When LuCl3 (No. 176) is calculated with rSCAN, the calculated band gap is 4.36 eV.

When ZrSi2O6 (C2) is calculated with SCAN, the calculated band gap is 5.76 eV.

When a sheet of GeSb2Te4 is calculated with HSE06, the calculated band gap is 1.11 eV.

When PbRu3O8 (Cmmm) (-1.5% biaxial strain in the (001) plane) is calculated with LDA (VWN), the calculated band gap is 0.00 eV.

We ran HSEsol on GeC7 (No. 215) (+1% equibiaxial strain in (001), other strain components zero) and found that its calculated band gap is 3.13 eV.

When Ni2KSe2 (No. 139) is calculated with PBEsol, the calculated band gap is 0.00 eV. Experimentally, Ni2KSe2 (I4/mmm) has a band gap of 0 eV (a metal, no gap).

We ran HSE06@PBE on SnGeSi14 (P-42m) and found that its calculated band gap is 0.87 eV.

When ordered CdS0.6Se0.4 (No. 160) (biaxially strained by +2% in the (0001) plane) is calculated with PBE0, the calculated band gap is 2.30 eV.

When PbCoH3 (No. 63) (under an applied pressure of 4 GPa) is calculated with r2SCAN+rVV10, the calculated band gap is 0.00 eV.

When Al3InP2As2 (No. 6) (biaxially strained by +0.8% in the (001) plane) is calculated with HSE06, the calculated band gap is 1.79 eV.

When a nanosheet of Zr2As2ClBr is calculated with r2SCAN, the calculated band gap is 1.41 eV.

We ran HSE03 on Zr2As2S (No. 194) and found that its calculated band gap is 0.00 eV.

When ordered SnS0.4Se0.6 (No. 166) is calculated with PBE, the calculated band gap is 0.00 eV.

We ran optB88-vdW on ScInN2 (R-3m) (-4.5% uniaxial strain along [0001]) and found that its calculated band gap is 1.98 eV.

When Zr2HfSiO8 (No. 12) (uniaxially strained by -3% along [100]) is calculated with GW (G0W0 from PBE), the calculated band gap is 4.17 eV.

We ran HSE06@PBE on Sn2SrCaO6 (No. 123) and found that its calculated band gap is 3.33 eV.